First-principles data

Measurements on undoped KCdCO3F (P-6m2) find an optical gap of 5.46 eV (powder, UV-vis diffuse reflectance). MVS gives a neutral F vacancy in KCdCO3F (P-6c2) (42-atom cell) a theoretical widest DOS gap near the Fermi level E_F of 2.465 eV and a theoretical energy gap between occupied and unoccupied states of 0.766 eV. Measurements on undoped CaTiO3 (Pnma) find a band gap of 3.5 eV (approximate value). AM05 gives Ta substituting for Ti in orthorhombic CaTiO3 (Pnma) (12.5% Ta) a theoretical widest DOS gap near the Fermi level E_F of 2.586 eV and a theoretical energy gap between occupied and unoccupied states of 0.000 eV. r2SCAN+rVV10 gives the S(i)^0 defect in Cd5Zn2STe6 (P1, #1) (cell size N_atoms = 28) a theoretical widest DOS gap near the Fermi level E_F of 0.945 eV and a theoretical energy gap between occupied and unoccupied states of 0.945 eV. optPBE-vdW gives the H(i)^0 defect in MgZn2SeTe2 (P3m1, #156) (cell size N_atoms = 24) a theoretical widest DOS gap near the Fermi level E_F of 0.917 eV and a theoretical energy gap between occupied and unoccupied states of 0.000 eV. DFT-HSE06 gives double perovskite Sr2CoNbO6 (Fm-3m, #225) a theoretical widest DOS gap near the Fermi level E_F of 3.814 eV and a theoretical energy gap between occupied and unoccupied states of 3.814 eV. r2SCANh predicts that Ge substituting for Si in RbAu3Si (R3) (1 in 7) (remark: doubtful) has a theoretical widest DOS gap near the Fermi level E_F of 0.449 eV and a theoretical energy gap between occupied and unoccupied states of 0.449 eV. DFT-HSE06 gives the Cl(I) defect in Sr2H2BrI (P4mm, #99) (1 in every 8 substituted) a theoretical widest DOS gap near the Fermi level E_F of 4.692 eV and a theoretical energy gap between occupied and unoccupied states of 4.692 eV. DD-r2SCANH predicts that the Vac(Si)^0 defect in ordered Sn0.25Ge0.5Si0.25Se2 (P-4, #81) (cell size N_atoms = 48) has a theoretical widest DOS gap near the Fermi level E_F of 1.742 eV and a theoretical energy gap between occupied and unoccupied states of 1.742 eV. HSE12s gives Ga3Al3N5P (Cm, #8) a theoretical widest DOS gap near the Fermi level E_F of 0.950 eV and a theoretical energy gap between occupied and unoccupied states of 0.950 eV. DD-PBE0 predicts that the P(N) defect (site 1 of 4) in ordered Sc0.875Al0.125N (Pmmm, #47) (1 in every 16 substituted) has a theoretical widest DOS gap near the Fermi level E_F of 0.539 eV and a theoretical energy gap between occupied and unoccupied states of 0.539 eV. DFT-PBEsol predicts that the As(N) defect in LiBeN (P2_1/c, #14) (1 in every 16 substituted) has a theoretical widest DOS gap near the Fermi level E_F of 2.207 eV and a theoretical energy gap between occupied and unoccupied states of 2.207 eV. DFT-HSE06 gives the Mg(Cu)^0 defect in Ca2Mg2CuP3 (P6_3/mmc, #194) (cell size N_atoms = 48) (remark: doubtful) a theoretical widest DOS gap near the Fermi level E_F of 1.070 eV. DFT-HSE06 predicts that PtCuPS2 (Cmc21) has a theoretical widest DOS gap near the Fermi level E_F of 0.775 eV and a theoretical energy gap between occupied and unoccupied states of 0.775 eV. In experiments on undoped Cu2CdSnS4 (I-42m), the band gap is 1.37 eV. MS-PBEl predicts that the Fe(Cu) defect in stannite-type Cu2CdSnS4 (1 in every 8 substituted) has a theoretical widest DOS gap near the Fermi level E_F of 0.263 eV and a theoretical energy gap between occupied and unoccupied states of 0.000 eV. B1WC gives the N(i)^0 defect in Ca3InN3 (Cmcm, #63) (cell size N_atoms = 28) a theoretical widest DOS gap near the Fermi level E_F of 0.716 eV, a theoretical energy gap between occupied and unoccupied states of 0.716 eV and a total magnetization of the cell of 1 μ_B. HISS gives ordered Sc0.375Ga0.125Al0.5N (Cm, #8) a theoretical widest DOS gap near the Fermi level E_F of 5.283 eV and a theoretical energy gap between occupied and unoccupied states of 5.283 eV.